rVV10 gives COS (R3m, rhombohedral) a V/N of 20.2 Å^3/atom.

r²SCAN predicts that HfTaO$_4$ (C2/m, monoclinic) has a density of 8.511 g/cc, a mean nearest-neighbour (NN) spacing of 1.977 angstrom, an a-axis lattice constant of 12.93 angstrom, a b of 3.986 angstrom, a cell length c of 6.751 angstrom and an interaxial angle β in the conventional cell of 108.2 deg.

r2SCAN+SOC predicts that Mg4LaGe3 (P4/mmm) has an average DOS within approximately ±0.2 eV of the Fermi level of 0.327 states/eV per atom.

PET-OMat-S (machine-learned potential) predicts that Nb2IrGa3 (R-3m) has a lowest zone-center optical phonon frequency (negative if imaginary) of 55.25 1/cm.

GGA-PBEsol gives Ca$_2$LaPt$_2$PdGa$_3$ (Amm2, orthorhombic) a heat of formation of -0.85 eV/atom.

mBEEF gives MgTe (Fm$\bar{3}$m, cubic) a V/N of 26.0 Å^3/atom. When MgTe (P63mc) is measured, the volume is 32.42 Å³/atom (diffraction).

GGA-PBEsol predicts that FeSbO4 (I41md) (-1.2% biaxial strain in the (001) plane) has a V/N of 10.8 Å^3/atom.

r²SCAN gives Fe7Pt (Cmmm) a net spin moment of 2.37 μ_B/atom.

GGA-PBEsol gives Zn$_2$CdSe$_3$ (Cmc2$_1$, orthorhombic) a heat of formation of -0.63 eV/atom.

SevenNet-0 (machine-learned potential) predicts that TiTaMn$_4$ (P$\bar{3}$m1, trigonal) has a modulus of rigidity (Hill average) of 37.37 GPa, an isotropic Young's modulus in the Voigt–Reuss–Hill (VRH) scheme of 105.6 GPa, a C11 of 260.1 GPa, a C12 of 180.3 GPa, a C13 of 171.4 GPa and a C33 of 252.1 GPa.

r2SCAN+D4 gives C8O4S2 (Pnnm) a static relative permittivity of 4.9.

HSE gives Nb$_3$VO$_8$F$_4$ (Pmm2, orthorhombic) (cell parameters taken from TaNb$_3$O$_8$F$_4$) a mean nearest-neighbour (NN) spacing of 1.875 angstrom and an average distance from the V site to its 6 nearest neighbors of 1.966 angstrom.

GGA-PBEsol predicts that CsCuF$_6$ (R$\bar{3}$, rhombohedral) has a heat of formation of -1.47 eV/atom.

PET-OMAD-S (machine-learned potential) predicts that Sc4AsTe3 (Cmmm) has a heat of formation of -1.30 eV/atom.

GGA-PBEsol predicts that ZrTiCoSi$_2$ (I$\bar{4}$m2, tetragonal) has a lowest zone-center optical phonon frequency (negative if imaginary) of 117.5 1/cm.

r2SCAN+rVV10 predicts that InSbSe (Cm, monoclinic) has a V/N of 33.6 Å^3/atom.